Computed values

compound, symmetry, case, experiment, functional, theoretical VBM–CBM gap [eV]
La2GaNiO6, R-3, -, -, r2SCAN meta-GGA, 0.00
Li2PbTe3, Imm2, -, -, HSE06 hybrid DFT, 0.59
HgMoO4, No. 15, +2.4% uniaxial strain along [100], -, LAK, 2.51
ZnTi5, No. 187, on the lattice of MgTi5, -, HSE06 hybrid DFT, 0.00
MnCo2Ge, Fm-3m, +1.6% uniaxial strain along [111], "unstrained MnCo2Ge (L21 Heusler, Fm-3m): band gap 0 eV (metallic, no gap)", HSE06 hybrid DFT, 0.00
kesterite Ag2ZnGeS4, I-4, -, "Ag2ZnGeS4 (tetragonal, I-42m): band gap 2.5 eV", HISS, 2.83
CuSi2P3, Imm2, at 12 GPa, -, PBE0, 0.80
InAlPAs, No. 115, -, -, PBEsol+D3(BJ), 0.94
TaNb2, No. 63, -, -, DFT-LDA, 0.00
LaAuSe2, No. 58, -, -, HSE06 hybrid DFT, 2.28
Mg2SSe, R-3m, +1% biaxial strain in the (0001) plane, -, r2SCAN meta-GGA, 2.66
Bi2O2Se, No. 139, -, -, HSE06 hybrid DFT, 1.15
AgIn, No. 51, -, -, HSE06 hybrid DFT, 0.00
Pd3In2S2, R-3m, -, -, MS-B86bl, 0.00
KMg4Bi3, No. 166, -, -, HSE06 hybrid DFT, 0.46
K2ZnCl4, No. 139, on the lattice of Rb2ZnCl4, -, BEEF-vdW, 2.99